DFT (r2SCAN) gives NaCl-type scandium monoxide a volume of 11.0 Å³ per atom.

DFT (r2SCAN) predicts that O₁₂SmTa₃Y₂ (space group C2/c, no. 15) has a volume of 12.5 Å³ per atom.

DFT (r2SCAN) gives As₁₂Fe₃RhY (space group R3̄, no. 148) a volume of 17.0 Å³ per atom.

DFT (PBEsol) predicts that Al₃AuMg₆ (space group P6₃mc, no. 186) has a volume of 20.4 Å³ per atom.

DFT (r2SCAN) predicts that MgZn3O4 (space group Pmn21) has a volume of 11.8 Å³ per atom.

DFT (PBEsol) predicts that TcRu5B12 (space group P-62m) has a volume of 8.8 Å³ per atom.

r²SCAN+rVV10 predicts that GeInN₃Zn (space group C222₁, no. 20) has a volume of 12.6 Å³ per atom.

DFT (r2SCAN) predicts that CaLu₂O₄ (space group Pnma, no. 62) has a volume of 13.1 Å³ per atom. When it is measured, the volume is 13.29 Å³/atom (diffraction).

DFT (r2SCAN) predicts that NiSnTh (space group P6₃mc, no. 186) has a volume of 23.4 Å³ per atom. When NiSnTh (F-43m) is measured, the volume is 23.35 Å³/atom (diffraction).

r²SCAN+U gives Cs₂MoO₃ (space group Cmcm, no. 63) a volume of 20.5 Å³ per atom.

hybrid DFT (HSE06) predicts that K₄Sb₁₀Sn₆Zn₇ (space group R3m, no. 160) has a volume of 30.2 Å³ per atom.

DFT (r2SCAN) gives antifluorite Mg2Ge (space group Fm-3m) a volume of 21.5 Å³ per atom.

r²SCAN+rVV10 gives Cs₆TaTe₈V (space group Pmn2₁, no. 31) a volume of 44.9 Å³ per atom.

DFT (r2SCAN) predicts that Rh2PdIn3Ge4 (space group I4/mmm) has a volume of 18.4 Å³ per atom.

DFT (r2SCAN) predicts that Hf₂InNO₄ (space group Cmcm, no. 63) has a volume of 14.1 Å³ per atom.

DFT (r2SCAN) gives gallium(II) sulfide (GaS) (space group R3̄m, no. 166) a volume of 22.6 Å³ per atom. Experimentally, GaS (P63/mmc) has a volume of 21.57 Å³/atom (diffraction).

DFT (PBEsol) predicts that Ca2Mo2C3 (space group C2/m) has a volume of 15.2 Å³ per atom.

hybrid DFT (HSE06) predicts that magnesium hydride (MgH₂) (space group P3̄1m, no. 162) has a volume of 10.0 Å³ per atom. In the lab, MgH2 (P42/mnm) shows a volume of 10.27 Å³/atom (diffraction).

DFT (r2SCAN) predicts that BRe₃ (space group Cmcm, no. 63) has a volume of 12.3 Å³ per atom. In the lab, it shows a volume of 12.21 Å³/atom (diffraction).

r²SCAN+rVV10 gives Na3BiSe3 (space group I-43m) a volume of 29.9 Å³ per atom.

DFT (r2SCAN) predicts that GdRu₂Ta (space group Fm3̄m, no. 225) has a volume of 17.5 Å³ per atom.

r²SCAN+U predicts that Mg₂O₄V (space group I4₁/amd, no. 141) has a volume of 10.3 Å³ per atom.

DFT (r2SCAN) gives Sr2HgSn (space group Fm-3m) a volume of 32.7 Å³ per atom.

HSE06+D3 gives BHO (space group Pmmn, no. 59) a volume of 10.4 Å³ per atom.